## CdCl2 [R-3m], +4.5% biaxial strain in the (0001) plane
GW (G0W0@PBE) results
computed smallest valence-to-conduction band gap at the same k-point: 4.954 eV
lab value: unstrained CdCl2 (R-3m): band gap = 6.4 eV (single crystal, near-normal-incidence reflectance)

## Sr3ZrHf2O9 [#123], under biaxial strain of +1.5% in the (001) plane
PBE0@PBE results
computed smallest valence-to-conduction band gap at the same k-point: 6.313 eV

## CdS [P63mc], on the lattice of CdSe
HSE06@PBE results
computed smallest valence-to-conduction band gap at the same k-point: 1.841 eV
lab value: unstrained CdS (P63mc): band gap = 2.42 eV

## 15R-ZnS
DFT-PBEsol results
computed smallest valence-to-conduction band gap at the same k-point: 2.115 eV
lab value: ZnS (sphalerite, F-43m): band gap = 3.8 eV (p-type)

## ZnCdC2O6 [#148]
DFT-HSE06 results
computed smallest valence-to-conduction band gap at the same k-point: 6.158 eV

## zinc-blende GaP [F-43m]
DFT-HSE06 results
computed smallest valence-to-conduction band gap at the same k-point: 2.532 eV
lab value: smallest direct gap = 2.74 eV (gap at the Γ point)

## YLuTa2O8 [#3], under biaxial strain of +1.2% in the (010) plane
HSE06@PBE results
computed smallest valence-to-conduction band gap at the same k-point: 6.345 eV

## Cs2Sn2Cl3Br3 [#99], uniaxial strain ε = +0.8% along [100]
HSE06@PBE results
computed smallest valence-to-conduction band gap at the same k-point: 1.107 eV
lab value: unstrained CsSnCl1.5Br1.5 (alloy, Pm-3m): band gap = 2.26 eV (diffuse reflectance)

## Li16Nb2N8O [#148], under biaxial strain of -1.5% in the (11-20) plane
DFT-PBE results
computed smallest valence-to-conduction band gap at the same k-point: 3.527 eV

## ZrTiO4 [P-4m2]
r2SCAN+rVV10 results
computed smallest valence-to-conduction band gap at the same k-point: 2.767 eV
lab value: ZrTiO4 (alloy, Pbcn): band gap = 3.65 eV (diffuse reflectance at room temperature)

## SnO2 [#186], under biaxial strain of +1.5% in the (0001) plane
PBE0@PBE results
computed smallest valence-to-conduction band gap at the same k-point: 3.458 eV
lab value: unstrained SnO2 (rutile, P42/mnm): band gap = 3.7 eV

## BSbO4 [P3121]
DFT-PBE results
computed smallest valence-to-conduction band gap at the same k-point: 2.324 eV

## ScAlN2 [P4/mmm], +3% biaxial strain in the (100) plane
DFT-PBE results
computed smallest valence-to-conduction band gap at the same k-point: 0.649 eV

## Cd3Zn3STe5 [#8], under biaxial strain of -0.5% in the (001) plane
HSE06@PBE results
computed smallest valence-to-conduction band gap at the same k-point: 1.447 eV

## Ba2ZnBi2 [#72], (010) in-plane biaxial strain of +3%, no out-of-plane cell relaxation
HSE06@PBE results
remark: doubtful: the step to a band edge, which was taken from another method's bands, may not hold here
computed smallest valence-to-conduction band gap at the same k-point: 0.761 eV

## Si2TeS3 [#5]
DFT-PBE results
computed smallest valence-to-conduction band gap at the same k-point: 2.213 eV

## Ga2InB3N6 [#156]
DFT-HSE06 results
computed smallest valence-to-conduction band gap at the same k-point: 1.525 eV

## cubic BaTiO3 [#221], under biaxial strain of +1.6% in the (001) plane
DFT-PBE results
computed smallest valence-to-conduction band gap at the same k-point: 1.824 eV
lab value: unstrained BaTiO3 (Pm-3m): band gap = 3.41 eV (thermal gap from high-temperature equilibrium conductivity (above 600 C), conductivity minimum vs PO2)

## PbZrO3 [#38]
DFT (LDA) results
computed smallest valence-to-conduction band gap at the same k-point: 2.757 eV

## K2CdSiSe4 [#82], uniaxial strain ε = +0.5% along [110]
HSEsol results
computed smallest valence-to-conduction band gap at the same k-point: 2.827 eV

## CsCaI3 [Pnma], on the lattice of RbCaI3
PBE0@PBE results
computed smallest valence-to-conduction band gap at the same k-point: 5.336 eV

## Zr3N4 [#220]
HSE06@PBE results
computed smallest valence-to-conduction band gap at the same k-point: 2.867 eV
lab value: Zr3N4 (cubic (c-Zr3N4), I-43d): band gap = 1.6 eV

## Mg2CdZn3O6 [#156], (0001) in-plane biaxial strain of +3%, no out-of-plane cell relaxation
HSE06@PBE results
computed smallest valence-to-conduction band gap at the same k-point: 1.931 eV

## CuSbBr2I2 [#10], at p = 1.5 GPa
DFT-HSE06 results
computed smallest valence-to-conduction band gap at the same k-point: 1.227 eV

## K2ClBr [#166], under biaxial strain of +1.6% in the (0001) plane
GW (G0W0@PBE) results
computed smallest valence-to-conduction band gap at the same k-point: 7.189 eV

## MgCl2, 2D slab
DFT-HSE06 results
computed smallest valence-to-conduction band gap at the same k-point: 7.513 eV

## Li2RhAlO4 [#164]
optB86b-vdW results
computed smallest valence-to-conduction band gap at the same k-point: 1.326 eV

## GeSi7 [#6]
DFT-r2SCAN results
computed smallest valence-to-conduction band gap at the same k-point: 0.597 eV

## PaOBr3 [C2/m]
r2SCAN+D3(BJ) results
computed smallest valence-to-conduction band gap at the same k-point: 2.069 eV

## Cd6S2SeTe3 [Cm]
PBE0@PBE results
computed smallest valence-to-conduction band gap at the same k-point: 2.074 eV

## CdZnSn2O6 [#146]
GW (G0W0@PBE) results
computed smallest valence-to-conduction band gap at the same k-point: 2.710 eV

## K2PdAs2 [#63]
HSE06@PBE results
computed smallest valence-to-conduction band gap at the same k-point: 1.782 eV